formula; space group; case; method; remark; result; experimental value
NaOs2P2; I4/mmm; -; r2SCAN meta-GGA; -; volume 15.6 Å3/atom; -
GaSm3N; Pm-3m; -; r2SCAN meta-GGA; 4f moments left out; magnetic moment 0.00 Bohr magnetons per atom; -
HgLiI; Cmcm; -; r²SCAN+rVV10; -; "energy width ΔE of the transparent range above the lowest plasmon resonance 0.31 eV; width of the photon-energy range with indefinite permittivity 0.66 eV; metric chroma (C*) 6; color coordinate L* 70; redness (a*) -6; b* (yellowness/blueness) 3"; -
Na2CO3; Cc; -; PBE0; -; "calculated direct band gap 6.82 eV; crystallographic density D_x 2.53 g/cm³"; Na2CO3 (C2/m): density 2510 kg/m³ (323 to 373 K)
In3Li2; P4/mmm; -; DFT (PBEsol); -; formation energy from the elements -0.25 eV atom⁻¹; -
BiTlO2; P2; -; HSE06 hybrid DFT; -; formation energy from the elements -0.88 eV atom⁻¹; -
Rh6Mg4CaSb6; Im-3m; -; r2SCAN meta-GGA; -; magnetic moment 0.00 Bohr magnetons per atom; -
RuSc3C4; Immm; wavelength: 633, thickness: 10; r2SCAN meta-GGA; -; "metric chroma (C*) 4; solar absorptance of a flat surface 53 %; luminous transmittance in daylight (10 nm film) 30 %; width of the photon-energy range with indefinite permittivity 0.11 eV; polarization contrast in reflectance at 633 nm 23 points; average C_abs/V of a small sphere in water (λ = 400–700 nm) 13.3 μm² per μm³"; -
WSBr4; I4; -; optB86b-vdW; -; magnetic moment 0.00 Bohr magnetons per atom; -
Y2GeI2; R-3m; -; HSE06+D3; -; volume 30.9 Å3/atom; -
AlAsO4; I-4; -; HSE06 hybrid DFT; -; magnetic moment 0.00 Bohr magnetons per atom; -
GaCu3S4; I-42m; -; r2SCAN meta-GGA; -; formation energy from the elements -0.52 eV atom⁻¹; -
SnLiI3; Imm2; -; r²SCAN+rVV10; or more; maximum directional electron effective mass 50 m₀; -
NiHoP2; I-4m2; -; r2SCAN meta-GGA; -; volume 16.3 Å3/atom; -
α-PtTi; -; -; r2SCAN meta-GGA; the magnetic order is undecided; "max. atomic moment 0.33 Bohr magnetons; μ_0M_s 0.00 T; absolute value of the spin polarization at E_F 0.0 %; energy of the lowest non-ferromagnetic order relative to the ferromagnetic state -3 meV per magnetic atom"; -
NaBaGaH6; F-43m; -; r2SCAN meta-GGA; -; formation energy from the elements -0.27 eV atom⁻¹; -
Tl2GeI4; P2_12_12; -; r²SCAN+rVV10; -; static dielectric constant κ 23.5; -
Bi2ZnO3Cl2; Pnma; -; r²SCAN+D4; -; "crystallographic density D_x 6.45 g/cm³; energy above the convex hull of competing phases 101 meV/atom"; -
SnCuLaH; P-3m1; -; anisotropic Eliashberg theory in PBEsol; -; superconducting transition temperature from anisotropic Eliashberg theory 0.1 K; -
beta-BeO; -; -; r²SCAN, at 300 K with vibrations; -; equilibrium volume at 300 K (r2SCAN + phonons) 7.22 Å3/atom; volume 6.97 Å³/atom (diffraction)
Co2ThB2C; I4/mmm; -; r2SCAN meta-GGA; -; "electrical resistivity due to phonon scattering at 300 K in the direction of highest conductivity, calculated with r²SCAN 23.19 μΩ cm; ratio of the largest to the smallest principal resistivity calculated with r2SCAN 1.07; phonon-limited resistivity at 77 K from the Ziman formula (r2SCAN) 3.32 μΩ cm; temperature coefficient of the phonon-limited resistivity at 300 K in r2SCAN 0.409 % per K; Drude relaxation time at 300 K (r2SCAN) 18.2 fs; ħω_p (r²SCAN) 3.32 eV"; -
HgRbCl; P4/nmm; -; r²SCAN+rVV10; -; "width of the photon-energy range with indefinite permittivity 0.20 eV; metric chroma (C*) 14; color coordinate L* 56; redness (a*) -2; b* (yellowness/blueness) -14; solar absorptance of a flat surface 80 %"; -
CsSbO2; C2/c; -; r2SCAN meta-GGA; -; optical dielectric constant calculated with r2SCAN 3.30; -
Li7B2; P-6m2; -; r2SCAN meta-GGA; -; "electrical resistivity due to phonon scattering at 300 K in the direction of highest conductivity, calculated with r²SCAN 9.60 μΩ cm; ratio of the largest to the smallest principal resistivity calculated with r2SCAN 4.31; phonon-limited resistivity at 77 K from the Ziman formula (r2SCAN) 1.39 μΩ cm; temperature coefficient of the phonon-limited resistivity at 300 K 0.42 % per K; Drude relaxation time at 300 K (r2SCAN) 12.3 fs; ħω_p (r²SCAN) 5.54 eV"; -
Zr2LaNaO6; Pmc2_1; -; HSE06 hybrid DFT; -; calculated E_g 5.80 eV; -
Al2Ga2Na; P-3m1; -; r2SCAN meta-GGA; -; volume 22.6 Å3/atom; -
Cd2SrSb2; P-3m1; -; r2SCAN meta-GGA; -; optical dielectric constant calculated with r2SCAN 12.93; -
MgCa2F6; P312; -; HSE06 hybrid DFT; -; calculated E_g 9.12 eV; -
Mo2CeP2; I4/mmm; -; DFT (PBE); -; volume 17.9 Å3/atom; -
famatinite Cu3SbS4; I-42m; -; HSE06 hybrid DFT; -; calculated E_g 0.83 eV; band gap 0.74 eV (famatinite, 298 K)
RbCsS; P4/nmm; -; DFT (PBEsol); -; crystallographic density D_x 3.75 g/cm³; -
H4F5Cl; P2_1; -; r²SCAN+D4; -; calculated E_g 2.82 eV; -